When Ge2H4O2SSe in Pc (at p = 1 GPa) is calculated with PET-OMAD-S+D3(BJ) (machine-learned potential), the V/N is 12.7 Å^3/atom.
We ran SevenNet-l3i5 (machine-learned potential) on ordered CaNbSn0.5Ge0.5 in Cmcm (uniaxial strain ε = -0.5% along [010]) and found that its V/N is 23.5 Å^3/atom.
We ran PBEsol on TaNbPd4 in Cmmm (-1% biaxial strain in the (001) plane) and found that its V/N is 15.3 Å^3/atom.
We ran PET-OMat-S (machine-learned potential) on Sr3Mg2Ag2Bi4 in P-3m1 and found that its V/N is 32.0 Å^3/atom.
When Cu2Gd in Imma (-1.5% (001) biaxial strain) is calculated with SevenNet-l3i5 (machine-learned potential), the V/N is 18.1 Å^3/atom.
When VTiHfSe6 in Cm (uniaxial strain ε = -3% along [010]) is calculated with BEEF-vdW, the V/N is 24.3 Å^3/atom.
When Tl2PbF2I4 in I4/mmm is calculated with r²SCAN, the V/N is 33.5 Å^3/atom.
We ran r²SCAN on ZnS (zinc sulfide) in P6_3/mmc and found that its V/N is 23.5 Å^3/atom. Experimentally, ZnS (8-layer polytype, P63mc) has a volume of 19.71 Å³/atom (diffraction).
We ran LDA on CSe2 (carbon diselenide) in C2/c and found that its V/N is 25.1 Å^3/atom.
When ordered Cd0.2Zn0.8Se0.6Te0.4 in Cm (+0.8% (001) biaxial strain) is calculated with Stillinger-Weber (force field), the V/N is 26.1 Å^3/atom.
When Y2SeH4 in R-3m is calculated with MACE-MPA-0 (machine-learned potential), the V/N is 12.7 Å^3/atom.
When Cu3Ag7 in C2/m is calculated with r²SCAN, the V/N is 15.6 Å^3/atom.
When ordered Ta0.5Nb0.5Ni2 in P-3m1 is calculated with r²SCAN, the V/N is 12.6 Å^3/atom.
When Bi2ZnZr6 in P-62m is calculated with LDA, the V/N is 21.6 Å^3/atom.
We ran PET-OMat-S (machine-learned potential) on In4Al2NAs5 in P3m1 and found that its V/N is 25.1 Å^3/atom.
When PtLaGeN in P4/nmm is calculated with vdW-DF3-opt2, the V/N is 17.5 Å^3/atom.